Calculated properties

1. LiYF4 (I41/a): r2SCAN meta-GGA four-phonon contribution to the total scattering rate of heat-carrying phonons at 300 K (BTE, r2SCAN) 8 %
2. Ti2PTe2 (R-3m): optB86b-vdW calculated Eg 0.00 eV; vs experimental value: band gap = 0 eV (rhombohedral tetradymite type, metallic, no gap)
3. Ra2CuCd (R3m): linear response in PBEsol electron-phonon coupling strength 0.29
4. Sr2Mg17 (R-3m): r2SCAN meta-GGA hyperbolic bandwidth 0.00 eV, chroma in the L*a*b* color space 1, CIE L* 93, red–green coordinate a* -1, CIE 1976 colour parameter b* -1, minimum plasma frequency over polarization directions 3.89 eV
5. ZnBr3Cl (P21/m): r2SCAN meta-GGA high-frequency dielectric constant ε∞ 3.96
6. ScAl2N3 (Cmc21): r2SCAN meta-GGA static dielectric constant κ 11.2
7. LaCuSi3 (I4mm): r2SCAN+rVV10 average volume per atom 17.6 Å^3/atom
8. Ca3P2 (tricalcium diphosphide) (Pnma): r2SCAN+rVV10 static dielectric constant κ 17.0
9. BaAg7O8 (Pm-3): r2SCAN meta-GGA net magnetization 0.00 μB per atom
10. ScZr (Pmmn): r2SCAN meta-GGA average volume per atom 24.0 Å^3/atom
11. wurtzite CoO (P63mc): r2SCAN+U net magnetization 0.00 μB per atom
12. KHf2N3 (I4/mmm): HSE06 hybrid DFT calculated Eg 2.54 eV
13. Cs3MgBr5 (I4/mcm): r2SCAN meta-GGA calculated direct gap Eg^dir 4.59 eV
14. Zr2Ga (I4/mcm): isotropic Eliashberg theory in r2SCAN superconducting critical temperature Tc from the isotropic Eliashberg equations 2.1 K; vs experimental value: superconducting temperature = 0.38 K (C16)
15. rhombohedral cesium tribromogermanate: r2SCAN+rVV10 average volume per atom 34.8 Å^3/atom
16. MgGa2Si2O8 (Cmce): r2SCAN, averaged at 300 K average effective mass of holes 2.42 m₀
17. wurtzite indium monoantimonide: HSE06+D3 calculated direct gap Eg^dir 0.62 eV, calculated electronic band gap Eg with SOC included 0.36 eV, mass density 5.88 g/cm^3, decomposition energy (negative if stable) 11 meV/atom; vs experimental value: InSb (F-43m): band gap = 0.17 eV (298 K, direct); InSb (cubic, F-43m): band gap = 0.18 eV (300 K); InSb (zincblende, F-43m): density = 5780 kg/m³, or 5.78 g/cm³ (298 K)
18. B4P4N4Se3 (Cm): r2SCAN meta-GGA mass density 2.31 g/cm^3, cohesive energy Ec 5.09 eV atom⁻¹
19. RaCaBi (I4/mmm): r2SCAN+rVV10 mass density 6.42 g/cm^3, cohesive energy Ec 3.11 eV atom⁻¹, density of states at the Fermi level 0.142 per eV per atom
20. BaZnCl4 (Pnna): HSE06 hybrid DFT calculated Eg 6.27 eV
21. Y2PtCu (Fm-3m): r2SCAN meta-GGA E_f -0.78 eV atom⁻¹
22. Zn2SiH2F6 (Cmce): HSE06+D3 net magnetization 0.00 μB per atom
23. ordered Ba0.25Sr0.75 (Pm-3m): DFT (PBEsol) average volume per atom 54.1 Å^3/atom
24. TlScS2 (P63/mmc): DD-r2SCANH with spin-orbit coupling calculated Eg 1.49 eV; vs experimental value: band gap = 1.51 eV (optical)
25. K4SCl2 (R-3m): r2SCAN+rVV10 E_f -1.77 eV atom⁻¹
26. CaMg2Br6 (P-31m): HSE06 hybrid DFT calculated direct gap Eg^dir 5.50 eV
27. CuNbN2 (R-3m), temperature: 600, bands: hse06, doping: 21: Boltzmann transport at a constant relaxation time (r2SCAN's bands fitted to HSE06's, with spin-orbit coupling) Seebeck coefficient at 600 K and a hole concentration of 10²¹ cm⁻³ in the constant relaxation time approximation 142 uV/K, conductivity effective mass m*c at 600 K for a hole concentration of 10²¹ cm⁻³ 0.64 m₀, Fermi surface complexity factor at a hole concentration of 10²¹ cm⁻³ and 600 K 9.3, p-type PF_max (600 K, τ = 10 fs) 88.5 μW/(cm K²), maximum p-type power factor along the best axis at 600 K (τ = 10 fs) 104.8 μW/(cm K²), peak σS² along the most favourable axis relative to σS² along the least favourable axis at equal p-type doping (600 K) 1.3
28. HgAsS3 (P-1): r2SCAN+rVV10 net magnetization 0.00 μB per atom
29. LiMgH3 (Pnma): r2SCAN meta-GGA average volume per atom 9.2 Å^3/atom
30. Li4TiSiO6 (Cm): HSE06 hybrid DFT calculated direct gap Eg^dir 5.90 eV
31. AuGa5 (I4/mcm): DFT (PBEsol) net magnetization 0.00 μB per atom
32. Ca3Zn4Ga7 (Immm): PBEsol, Reuss's bound at 300 K BR (300 K, PBEsol) 55.7 GPa